First-principles data

At the HSE06 level, ordered Zr$_{0.25}$Ti$_{0.75}$O$_{2}$ (space group C222) shows a calculated band gap of 3.74 eV. At the vdW-DF-cx level, I1 Mg2 P1 (space group R3m) shows an average volume per atom of 30.5 Å^3/atom. At the PBEsol level, tetragonal TlInSe$_{2}$ (space group I4/mcm) shows an average volume per atom of 27.2 Å^3/atom. In the lab, TlInSe2 (I4/mcm) shows a volume of 27.77 Å³/atom (diffraction). At the PBE level, ordered Mg$_{0.5}$Zn$_{0.5}$Te (space group P3m1) (-1% equibiaxial strain in (0001)) shows an average volume per atom of 31.6 Å^3/atom. According to PBEsol, As1 Ga2 In1 Sb2 (space group I-4m2) (under +4.5% shear between [001] and [110]) has a D(E) averaged from about 0.2 eV below to about 0.2 eV above E$_{F}$ of 0.385 states/eV per atom and a τ of 0.884 GPa. At the r2SCAN+D3(BJ) level, Hf1 Pt1 Se4 (space group C2/m) ((100) in-plane biaxial strain of -1.5%, no out-of-plane cell relaxation) shows a strain energy of 4.897 meV per atom and an average in-plane stress (tensile positive) of -2.164 GPa. At the GW (G0W0@LDA) level, wurtzite BeO (space group P6$_{3}$mc) ((10-10) in-plane biaxial strain of +2.4%, no out-of-plane cell relaxation) shows a calculated direct band gap of 10.04 eV. In experiments on unstrained BeO (wurtzite, P63mc), the band gap is 10.6 eV. At the PBEsol level, InNO3 (space group R3m) (on the lattice of AgNO3) shows a Hill shear modulus of 8.93 GPa, a Hill Young's modulus E$_{H}$ of 24.64 GPa, a polycrystalline Poisson's ratio ν (Hill average) of 0.380, an aggregate compressional wave velocity V$_{P}$ of 3.159 km s⁻¹, a polycrystalline transverse sound velocity of 1.390 km s⁻¹ and an elastic Debye temperature θ$_{D}$ of 200.2 K. According to r2SCAN, MnFe2Ni (space group Pmmm) (remark: doubtful: it includes the strain energy of another functional's geometry) has an E$_{f}$ of 0.10 eV atom⁻¹. At the PBEsol level, O4 Ti1 W1 (space group Cmmm) (-1% equibiaxial strain in (100)) shows an average volume per atom of 10.5 Å^3/atom. At the LAK level, I1 P1 Pd2 Sb2 (space group P2$_{1}$) (remark: doubtful: it includes the strain energy of another functional's geometry) shows an E$_{f}$ of -0.12 eV atom⁻¹. According to PET-OMat-S (machine-learned potential), WPt3 (space group I4/mmm) has a lowest q = 0 optical phonon frequency ν$_{opt}$ (minus sign if imaginary) of 99.46 cm⁻¹. According to PBE, Se2 Zn3 (space group P4mm) (remark: doubtful: it relaxed to a cell whose proportions differ from the given one's by over 8%) has a hole effective mass (harmonic mean over directions) of 0.696 m0. At the LDA level, ordered Sc$_{0.75}$Al$_{0.25}$N (space group Cmmm) (remark: doubtful: the gap is so narrow that the bands may be crossed or inverted) shows a calculated band gap of 0.14 eV. At the PBE level, Ni1 Pt3 Si2 Ti2 (space group Pm) shows a D$_{calc}$ of 11.08 g/cm^3, a ⟨d$_{NN}$⟩ of 2.451 Å, an a-axis length of 4.882 Å, a cell parameter along the b axis of 4.417 Å, a c lattice constant of 5.531 Å and a lattice angle β of the conventional cell of 90.06 deg. According to BLYP, Sr2HfNbO6 (space group P4/mmm) (at 5 GPa) has a D(E) averaged from about 0.2 eV below to about 0.2 eV above E$_{F}$ of 0.251 states/eV per atom. At the PBEsol level, AlInGa2O6 (space group R3) shows a Hill shear modulus of 93.08 GPa, a Hill Young's modulus E$_{H}$ of 242.0 GPa, a C11 of 369.4 GPa, a C12 of 163.4 GPa and a C13 of 114.8 GPa. According to r2SCAN, Cd3 Y1 (space group Fm-3m) has a lowest q = 0 optical phonon frequency ν$_{opt}$ (minus sign if imaginary) of 95.18 cm⁻¹. According to PBEsol, O5 Ru1 W1 (space group I4mm) (under +1.5% shear between [100] and [001]) has a D(E) averaged from about 0.2 eV below to about 0.2 eV above E$_{F}$ of 0.588 states/eV per atom, a spin polarization near E$_{F}$ of -8.76 %, a maximum local spin moment of 0.405 μ_B, a strain energy of 0.153 meV per atom and a τ of 0.191 GPa. According to PBEsol, Ge1 Ni1 Pt1 Si1 (space group Pmn2$_{1}$) (ε = +3% along [010], all other strain components zero) has a D(E) averaged from about 0.2 eV below to about 0.2 eV above E$_{F}$ of 0.299 states/eV per atom, a strain energy of 8.396 meV per atom and a uniaxial stress (+ tensile, − compressive) of 6.423 GPa. According to PBE, ordered Zr$_{0.5}$Ti$_{0.5}$TaSi (space group Amm2) (pressure: 9 GPa) has a D(E) averaged from about 0.2 eV below to about 0.2 eV above E$_{F}$ of 0.812 states/eV per atom. According to PBE, Cd2 S3 Zn1 (space group P3m1) (in the Cd$_{2}$ZnSe$_{3}$ lattice) has a ⟨d$_{NN}$⟩ of 2.565 Å and a mean distance between the sulfur site and the 4 closest atoms of 2.615 Å. According to HSE03, In1 O3 Sc1 (space group P6$_{3}$/mmc) (+3% equibiaxial strain in (10-10)) has a calculated direct band gap of 3.558 eV. At the vdW-DF level, Sn3Hf3P5N3 (space group P-6) (remark: doubtful: it includes the strain energy of another functional's geometry) shows an E$_{f}$ of -0.35 eV atom⁻¹.